ZnTl2SnAs4 in I-42m
functional: r2SCAN
energy of formation: -0.10 eV per atom

ZnS (zinc sulfide) in P3m1, #156, biaxially strained by -1.5% in the (10-10) plane, cell otherwise fixed
functional: HSE06
remark: without LO-TO splitting
top optical phonon: 355 cm⁻¹
experiment: unstrained ZnS (F-43m): highest zone-centre phonon = 276.9 cm⁻¹ (inelastic neutron scattering at room temperature)

RuGaGe in F-43m
functional: PBEsol+SOC
density of states within about 0.2 eV of the Fermi level: 0.575 states/eV per atom
mean Fermi velocity: 6.808 10⁵ m/s

Y₂TiRh₃ in P4/mmm, #123
functional: PET-OMat-S (machine-learned potential)
elastic constant C44: 40.89 GPa
Poisson's ratio (Hill average): 0.333
longitudinal speed of sound in a polycrystal: 4.884 km/s
transverse speed of sound in a polycrystal: 2.443 km/s
elastic Debye temperature: 309.2 K